* monoclinic W5Mo3 in P2, at 16 gigapascals: r2SCAN density of states within about 0.2 eV of the Fermi level 0.447 states/eV per atom
* rhombohedral Cs2HgS2O6 in R-3m: PBEsol volume 17.8 Å³ per atom
* tetragonal MgSn3O4 in P4mm: PBE0 calculated band gap 2.23 eV
* bixbyite In2O3: PET-OMat-S+D3(BJ) (machine-learned potential) volume 13.4 Å³ per atom [expt.: volume 12.94 Å³/atom (diffraction)]
* HfSnSe2Te2, sheet, +4% uniaxial strain in its plane, at right angles to a shortest lattice vector: r2SCAN density of states within about 0.2 eV of the Fermi level 0.175 states/eV per atom
* NaFeSn2O6 in C2/c, +0.8% biaxial strain in the (001) plane: MACE-MPA-0 (machine-learned potential) (remark: not the ground state) volume 14.5 Å³ per atom
* In2NiSn in P3m1, at 8 GPa: PBEsol density of states within about 0.2 eV of the Fermi level 0.505 states/eV per atom
* cubic InTe in Fm-3m, biaxial ε_∥ = -0.5%, (001) plane: revPBE density of states within about 0.2 eV of the Fermi level 0.427 states/eV per atom